Computed values

| Formula | Space group | System | Functional | Remark | Average volume per atom [Å³ per atom] | experimental value |
|---|---|---|---|---|---|---|
| monoclinic Ca₂Cs₄TeS₃ | No. 8 | - | PET-OMat-S (machine-learned potential) | - | 42.1 | - |
| rhombohedral ScLa₃O₆ | No. 148 | - | PBEsol | - | 16.2 | - |
| orthorhombic As₂Te₂Se | No. 71 | - | LDA | - | 25.3 | - |
| hexagonal AuSb | No. 194 | - | PBEsol | - | 23.1 | - |
| SnTi2Se6 | C2/m | - | r2SCAN+rVV10 | - | 24.2 | - |
| Ca3SSe2 | P-3m1 | at 0.5 GPa | r2SCAN | - | 25.0 | - |
| monoclinic Co₂FeIr₆Zr₃ | No. 12 | - | HSE06 | not the ground state; doubtful: the cell isn't fully relaxed | 15.3 | - |
| A15 Mo3Pt | Pm-3n | - | r2SCAN | - | 15.5 | volume = 15.50 Å³/atom (diffraction) |
| CaSeS | Cmcm | - | rev-vdW-DF2 | - | 24.3 | - |
| ferroelectric LiTaO3 | R3c | - | PET-OMAD-S (machine-learned potential) | - | 10.5 | volume = 10.56 Å³/atom (diffraction) |
| orthorhombic ZnCd₂S₂Te | No. 44 | - | HSE06 | - | 26.5 | - |
| triclinic W₂PbSnS₈ | No. 1 | - | rVV10 | - | 22.7 | - |
| orthorhombic Rh₃MgB | No. 38 | - | TM | - | 13.1 | - |
| tetragonal ZnCoRhTa | No. 119 | under 5 GPa pressure | MACE-MPA-0 (machine-learned potential) | - | 13.7 | - |
| cubic SnWV₆ | No. 200 | - | LDA | - | 14.0 | - |
| BaLa2SnO6 | R3 | - | r2SCAN+SOC | - | 16.9 | - |
| gray tin (tin) | - | (001) in-plane biaxial strain of -1.2% | TM | - | 34.0 | unstrained Sn (Fd-3m): volume = 34.19 Å³/atom (diffraction) |
| rhombohedral Pb₄GeS₄Se | No. 160 | - | HSE06 | - | 25.9 | - |
| trigonal In₄PAsSb₂ | No. 156 | - | AM05 | - | 30.8 | - |
| InAlO3 | R3m | at 12 GPa | r2SCAN | - | 10.3 | - |
| tetragonal AgGdO | No. 129 | - | r2SCAN | - | 18.9 | - |
| orthorhombic CuAl₂ | No. 47 | - | optB86b-vdW | - | 14.6 | CuAl2 (I4/mcm): volume = 14.96 Å³/atom (diffraction) |
| tetragonal Hf₄Zr₄SiGe₃ | No. 107 | - | PBEsol | - | 19.2 | - |
| orthorhombic GaZn₂HgBa | No. 44 | under 2 GPa pressure | PBEsol | - | 21.9 | - |